Simulation summary

Al₂Co₉Y in I4₁/amd by GGA-PBE -> formation energy from the elements -0.2 eV/atom
cubic TlCsCl₃ in Fm-3m, +3% uniaxial strain along [111] by PBEsol+D3 -> effective mass of electrons 0.18 m0
ordered HfGe₀.₅Sn₀.₅ in R3m by GGA-PBEsol -> volumetric mass density 10.64 g/cm^3, mean NN distance 2.743 Å, a-axis length 3.563 Å, lattice parameter c 23.34 Å, mean distance d_avg of the 4 nearest atoms from the Hf site 2.750 Å
Au₂Cl₃ in R-3c by AM05 -> mean density of states in a window of roughly ±0.2 eV centred on E_F 0.857 states/eV per atom
B20 FeSi by MACE-MPA-0 (machine-learned potential) (remark: without LO-TO splitting) -> ω_max(Γ) 382 cm^-1 [measured: highest zone-centre phonon 466 cm⁻¹ (cubic, single crystal, 20 K, infrared reflectivity with Kramers-Kronig analysis)]
Mn3GeC in Pm-3m by r²SCAN -> magnetic moment 1.5 μB/atom
NiAuSn8 in C222 by GGA-PBE -> a-axis length 6.520 Å, unit-cell edge length b 11.64 Å, lattice parameter c 6.558 Å, volumetric mass density 8.041 g/cm^3, mean NN distance 2.757 Å
zincblende AlP, -0.5% biaxial strain in the (110) plane by GW (G₀W₀@PBE) -> calculated band-gap energy 2.3 eV [measured: unstrained AlP (F-43m): band gap 2.45 eV (300 K, indirect)]
ferroelectric LiTaO3 in R3c, +2% uniaxial strain along [11-20] by GGA-PBEsol -> E_strain 2.410 meV per atom, uniaxial stress σ (positive in tension) 4.046 GPa
BSb, sheet, +1% biaxial strain in its plane by GGA-PBEsol (remark: without LO-TO splitting) -> ω_max(Γ) 689 cm^-1
NiO in R-3m, -1.2% uniaxial strain along [0001] by LDA -> magnetic moment 0.0 μB/atom
AlFe₂O₄ spinel, +2.4% shear strain between [001] and [110] by GGA-PBEsol (remark: doubtful: the average over energy may be far from the value at the Fermi level itself, and can even change the other way) -> spin polarisation near the Fermi level -71.39 %